cubic NiCu (Pm-3m) by SevenNet-l3i5 (machine-learned potential) → V/N 11.1 A^3/atom
tetragonal TlYTe₂ (I4/mcm) by PET-OMAD-S (machine-learned potential) → V/N 32.6 A^3/atom
monoclinic ordered Ge₀.₁₈₇₅Si₀.₈₁₂₅ (Cm), under biaxial strain of -0.8% in the (001) plane by GFN1-xTB (tight binding) → V/N 22.2 A^3/atom
trigonal NiCuIn (P3m1) by SevenNet-l3i5 (machine-learned potential) → V/N 14.7 A^3/atom
monoclinic Fe₃CoNi₈ (P2/m) by DFT-LDA → V/N 10.2 A^3/atom
cristobalite-like boron phosphate by r2SCAN meta-GGA → V/N 10.5 A^3/atom [expt.: volume 10.38 Å³/atom (diffraction)]
tetragonal ordered Mo₀.₅W₀.₅B (I4₁md) by GGA-PBE → V/N 10.5 A^3/atom
cubic aluminum nitride (F-43m) by r2SCAN meta-GGA → V/N 10.4 A^3/atom [expt.: AlN (P63mc): volume 10.43 Å³/atom (diffraction)]
monoclinic ordered Ga₀.₇₅Al₀.₂₅N (Pm) by GGA-PBEsol → V/N 11.1 A^3/atom
hexagonal ordered TiTe₀.₂₅S₀.₇₅ (P-6m2) by r2SCAN meta-GGA → V/N 16.3 A^3/atom
orthorhombic Be₂ZnBr₆ (C222) by SevenNet-l3i5 (machine-learned potential) → V/N 35.6 A^3/atom
2H-tantalum disulfide (P6₃/mmc) by PBE+D3(BJ) → V/N 18.4 A^3/atom [expt.: volume 19.18 Å³/atom (diffraction)]
monoclinic Ni₄Ag₃In₃ (P2/m), under biaxial strain of +0.75% in the (100) plane by MACE-MPA-0 (machine-learned potential) → V/N 17.6 A^3/atom
hexagonal K₂Hg₂PSb (P-6m2) by GGA-PBE → V/N 33.3 A^3/atom
orthorhombic Hf₃CN₂ (Immm) by GGA-PBE → V/N 12.0 A^3/atom
monoclinic ordered Mg₀.₅Zn₀.₅O (Cm), -1% [100] uniaxial strain by rigid-ion Morse (force field) → V/N 11.8 A^3/atom
monoclinic molybdenum sulfide selenide (C2/m), under biaxial strain of +1% in the (100) plane by r²SCAN+D3(BJ) → V/N 19.5 A^3/atom
monoclinic ordered Mg₀.₂₅Zn₀.₇₅O (Pm) by rigid-ion Morse (force field) → V/N 11.7 A^3/atom
rhombohedral Zr₂Ti₄NbN₇ (R-3m), under 6 GPa by PET-MAD-S 1.6 (machine-learned potential) → V/N 10.2 A^3/atom
low-cristobalite AlPO4 (C2221) by GGA-PBEsol → V/N 15.3 A^3/atom [expt.: AlPO4 (P3121): volume 12.86 Å³/atom (diffraction)]
hexagonal CdIn₂GeO₆ (P-6m2) by PET-OMat-S (machine-learned potential) → V/N 13.7 A^3/atom
Au2In5 (I4/mmm), at 8 GPa by r2SCAN meta-GGA → V/N 20.7 A^3/atom
B3AlP3As (P3m1) by PET-MAD-S 1.6 (machine-learned potential) → V/N 14.1 A^3/atom
tetragonal Ni₄AgCuSn₂ (P4/mmm), +1% [100] uniaxial strain by GGA-PBE → V/N 14.5 A^3/atom